Simulation summary

hexagonal LaCl3 (space group P63/m) by DFT-r2SCAN => formation energy -2.79 eV/atom [experimental value: formation enthalpy -1072.2 kJ/mol (298 K)]
Li4Mn2Si3O10 (space group C2/c) by r2SCAN+U => formation energy -2.69 eV/atom
O3-NaRhO2 (space group R-3m) by DFT-r2SCAN => formation energy -1.35 eV/atom
MnP-type PtGe (space group Pnma) by r2SCAN+rVV10 => formation energy -0.47 eV/atom [experimental value: formation enthalpy -91 kJ/mol (by direct synthesis calorimetry)]
PrPt3P (space group P4/nmm) by DFT-r2SCAN => formation energy -1.09 eV/atom
SnSe3 (space group Cmcm) by rev-vdW-DF2 => formation energy -0.16 eV/atom
LaV3O9 (space group P2_1/m) by DFT-r2SCAN => formation energy -2.84 eV/atom
Zr31MoN32 (space group Pm-3m) by DFT-r2SCAN => formation energy -1.89 eV/atom
beta-As2Te3 (space group R-3m) by optB86b-vdW => formation energy -0.01 eV/atom [experimental value: As2Te3 (C2/m): formation enthalpy -9 kcal/mol, or -0.0781 eV/atom (298 K)]
BaRh2Sn2 (space group I4/mmm) by DFT-PBEsol => formation energy -0.60 eV/atom
OsNb15N16 (space group Fmm2) by DFT-r2SCAN => formation energy -1.14 eV/atom
WMo8 (space group I4/mmm) by DFT-r2SCAN => formation energy 0.00 eV/atom
GeSb4Se4 (space group P-3m1) by r2SCAN+rVV10 => formation energy -0.18 eV/atom
knebelite (MnFeSiO4) by r2SCAN+U => formation energy -2.36 eV/atom
TbReB4 (space group Pbam) by DFT-r2SCAN => formation energy -0.65 eV/atom
BaMg4Ge2 (space group Cmmm) by DFT-PBEsol => formation energy -0.36 eV/atom